Calculated properties

Q: What does r2SCAN meta-GGA give for the (010) surface of CrIr2Rh in Ama2 (9.3 Å film)?
A: The density of states within about 0.2 eV of the Fermi energy is 1.075 states/eV per atom, the spin polarization near the Fermi level is 33.47 % and the maximum site-projected spin moment is 2.953 Bohr magnetons.

Task: estimate the N12 result for SnZn3S4 in P-43m.
Answer: mean atomic volume 22.3 Å³ per atom

Task: estimate the rev-vdW-DF2 result for V₄Rh(001) in C2/m, No. 12 (15.7 Å slab).
Answer: density of states within about 0.2 eV of the Fermi energy 1.081 states/eV per atom

Q: What does DFT (PBEsol) give for neutral Bᵢ in CaB₂NbO₆ in R3̄, No. 148 (periodic cell with 40 atoms)?
A: The density of states within about 0.4 eV of the Fermi energy is 0.375 states/eV per atom.

Q: What does HSE06 hybrid DFT give for PbSnSeTe in P2/m?
A: The calculated occupied-unoccupied gap is 0.147 eV.

Q: What does AM05 give for MgRuO₄(001) in P2/c, No. 13 (5.0 Å slab)?
A: The calculated band gap is 0.00 eV.

Task: estimate the r2SCAN meta-GGA result for P_{C} (next to 3 Nb and 3 W) in ordered Ta₁.₅Nb₁.₅WC₂ in P3m1, No. 156 (1 out of 16).
Answer: energy of substitution 1.84 eV

Task: estimate the MACE-MPA-0 (machine-learned potential) result for Fe₂PtCo₅Ni in Cm, No. 8.
Answer: mean atomic volume 11.8 Å³ per atom

Q: What does HSE06 hybrid DFT give for PtSi₂ in Pnnm, No. 58 (remark: doubtful: it includes the strain energy of another functional's geometry)?
A: The E_form is -0.50 eV/atom.

Task: estimate the HSE06 hybrid DFT result for HfZr₂(101̄1) in P6/mmm, No. 191 (10.0 Å slab).
Answer: E_vac − EF 3.92 eV

Q: What does MACE-MPA-0 (machine-learned potential) give for La_{Y} (14-fold site) in Y₆AuAg₅ in P2/m, No. 10 (1 out of 12)?
A: The energy of substitution is 0.20 eV.

Q: What does DFT (PBEsol) give for the (100) surface of U2Co2Al in P4/mbm (10.5 Å film)?
A: The E_vac − EF is 3.09 eV.

Task: estimate the EV93 result for La₂Ir₄NiGe₃ in P4̄m2, No. 115.
Answer: density of states within about 0.4 eV of the Fermi energy 0.659 states/eV per atom

Q: What does SevenNet-0 (machine-learned potential) give for neutral Va_{O} (site 3 of 6) in Mg₃Ga₂O₆ in R3m, No. 160 (33-atom supercell, elemental reference states)?
A: The E_f is 4.53 eV.

Q: What does TPSS give for TaRhSi in Pnma, No. 62?
A: The density of states within about 0.4 eV of the Fermi energy is 0.343 states/eV per atom.

Q: What does HSE06 hybrid DFT give for Mg₆STe₅ in C2/m, No. 12?
A: The E_form is -1.03 eV/atom.

Q: What does HSE06 hybrid DFT give for YCu₂Zn in Pnma, No. 62?
A: The density of states within about 0.4 eV of the Fermi energy is 0.404 states/eV per atom.

Task: estimate the r2SCAN meta-GGA result for a neutral Ta-on-Ti antisite (next to 4 Ge and 6 Si) in Ti3TaGe2Si6 in C222 (48-atom cell).
Answer: average outward displacement of the defect's nearest neighbors 0.021 Å and maximum displacement of a host atom from its unrelaxed position 0.046 Å

Q: What does r2SCAN meta-GGA give for a neutral S vacancy (site 5 of 6) in CdZn5S6 in Cm (24-atom cell)?
A: The average outward displacement of the defect's nearest neighbors is -0.167 Å and the maximum displacement of a host atom from its unrelaxed position is 0.988 Å.

Task: estimate the HSE06 hybrid DFT result for YLu2Sc3Pd6 in Immm.
Answer: calculated band gap 0.00 eV

Q: What does DFT (PBEsol) give for Ba_{Ca} (14-fold site) in Ca₂PdAu₃In₂ in P3m1, No. 156 (1 out of 8)?
A: The density of states within about 0.4 eV of the Fermi energy is 0.428 states/eV per atom.

Task: estimate the HSEsol result for ordered Cd₀.₅Zn₀.₅S₀.₅Se₀.₅ in P3m1, No. 156.
Answer: calculated max. energy gap near EF 1.591 eV and calculated occupied-unoccupied gap 1.591 eV
As measured, Cd0.5Zn0.5S0.5Se0.5 (wurtzite, P63mc) has a band gap of 2.45 eV (film, 300 K, optical transmission).

Q: What does DFT-LDA give for a sheet of GeO in Imm2 (1 layer)?
A: The effective mass of electrons is 0.69 m_e.

Task: estimate the SOGGA result for Ga_{Si} in IrNiSi in F4̄3m, No. 216 (1 out of 8).
Answer: density of states within about 0.4 eV of the Fermi energy 0.471 states/eV per atom